{"compound": "ordered Cd0.5Hg0.5Br2", "space_group": "No. 115", "method": "vdW-DF", "heat of formation [eV atom⁻¹]": -0.93}
{"compound": "MoP3TaW", "space_group": "No. 8", "method": "LDA", "remark": "doubtful: it includes the strain energy of another functional's geometry", "heat of formation [eV atom⁻¹]": -0.74}
{"compound": "InN2Y", "space_group": "No. 115", "method": "MACE-MPA-0+D3(BJ) (machine-learned potential)", "heat of formation [eV atom⁻¹]": -0.75}
{"compound": "Ga3As2Sb", "space_group": "P3m1", "method": "SevenNet-l3i5 (machine-learned potential)", "heat of formation [eV atom⁻¹]": -0.26}
{"compound": "AuPb2SbTe5", "space_group": "No. 156", "method": "PBEsol", "heat of formation [eV atom⁻¹]": -0.15}
{"compound": "ordered In0.2Ga0.8", "space_group": "No. 125", "method": "AM05", "heat of formation [eV atom⁻¹]": 0.06}
{"compound": "BiLiO6Pb2", "space_group": "No. 123", "method": "revPBE", "remark": "doubtful: it includes the strain energy of another functional's geometry", "heat of formation [eV atom⁻¹]": -0.69}
{"compound": "CSiTaV", "space_group": "No. 160", "method": "PBEsol", "remark": "doubtful: it includes the strain energy of another functional's geometry", "heat of formation [eV atom⁻¹]": -0.45}
{"compound": "CeNa2Se4Y", "space_group": "No. 12", "method": "PBEsol", "heat of formation [eV atom⁻¹]": -1.63}
{"compound": "AlN2Y", "space_group": "No. 6", "method": "PET-OMat-S (machine-learned potential)", "heat of formation [eV atom⁻¹]": -1.30}
{"compound": "AgO3Sc", "space_group": "No. 221", "method": "LDA", "remark": "doubtful: it includes the strain energy of another functional's geometry", "heat of formation [eV atom⁻¹]": -1.07}
{"compound": "Mg4FeIn", "space_group": "Cmcm", "method": "PBE", "heat of formation [eV atom⁻¹]": 0.14}
{"compound": "C3TaTi2", "space_group": "No. 71", "method": "WC", "remark": "doubtful: it includes the strain energy of another functional's geometry", "heat of formation [eV atom⁻¹]": -0.89}
{"compound": "RuNbO4", "space_group": "Cmmm", "method": "LAK", "remark": "doubtful: it includes the strain energy of another functional's geometry", "heat of formation [eV atom⁻¹]": -2.07}
{"compound": "O8P2Te", "space_group": "No. 12", "method": "LDA", "remark": "doubtful: it includes the strain energy of another functional's geometry", "heat of formation [eV atom⁻¹]": -1.79}
{"compound": "MoReS2Se2", "space_group": "No. 156", "method": "MACE-MPA-0 (machine-learned potential)", "remark": "doubtful: it includes the strain energy of another functional's geometry", "heat of formation [eV atom⁻¹]": -0.46}
{"compound": "CaGaPtZn", "space_group": "No. 160", "method": "PBE", "heat of formation [eV atom⁻¹]": -0.64}
{"compound": "B2C2NiSc3", "space_group": "No. 12", "method": "PBE", "heat of formation [eV atom⁻¹]": -0.36}
{"compound": "CO5Sb2", "space_group": "No. 44", "method": "PBE+D3(BJ)", "heat of formation [eV atom⁻¹]": -1.20}
{"compound": "ordered Ta0.125Nb0.875N", "space_group": "No. 42", "method": "PET-MAD-S 1.6 (machine-learned potential)", "heat of formation [eV atom⁻¹]": -1.37}
{"compound": "Re3S4Se4W", "system": "2D sheet", "method": "PBE", "remark": "doubtful: it includes the strain energy of another functional's geometry", "heat of formation [eV atom⁻¹]": -0.33}
{"compound": "ordered Hf0.5Ti0.5O2", "space_group": "No. 119", "method": "PBE", "remark": "doubtful: it includes the strain energy of another functional's geometry", "heat of formation [eV atom⁻¹]": -3.29, "measured": "HfTiO4 (orthorhombic alpha-PbO2 type, disordered, Pbcn): formation enthalpy -2034 kJ/mol (powder, 298 K, oxide-melt solution calorimetry with tabulated oxide enthalpies)"}
{"compound": "ordered In0.5Al1.5O3", "space_group": "No. 146", "method": "PBEsol", "remark": "doubtful: it includes the strain energy of another functional's geometry", "heat of formation [eV atom⁻¹]": -2.66}
{"compound": "BaClHfN", "space_group": "No. 160", "method": "PBEsol", "heat of formation [eV atom⁻¹]": -1.65}
{"compound": "Eu3Ga3Ho5Mn", "space_group": "No. 186", "method": "PBE+U", "heat of formation [eV atom⁻¹]": -0.18}
{"compound": "O8TiVW2", "space_group": "No. 47", "method": "PBE", "remark": "doubtful", "heat of formation [eV atom⁻¹]": -2.25}
{"compound": "Hf5C2N3", "space_group": "C2/m", "method": "PBE", "heat of formation [eV atom⁻¹]": -1.52}
{"compound": "CdHg3S3Te", "space_group": "No. 25", "method": "PET-OMat-S (machine-learned potential)", "heat of formation [eV atom⁻¹]": -0.05}
{"compound": "Zr2Ta3NbN6", "space_group": "P-6m2", "method": "PBEsol", "heat of formation [eV atom⁻¹]": -1.46}
{"compound": "Ga2AlSbAs2", "space_group": "Imm2", "method": "BLYP+D3", "remark": "doubtful: it includes the strain energy of another functional's geometry", "heat of formation [eV atom⁻¹]": -0.44}
{"compound": "CdF6NiRb", "space_group": "No. 74", "method": "PBE+U", "heat of formation [eV atom⁻¹]": -2.41}
{"compound": "O9Pb3Sn2Zr", "space_group": "No. 8", "method": "PBEsol", "heat of formation [eV atom⁻¹]": -1.82}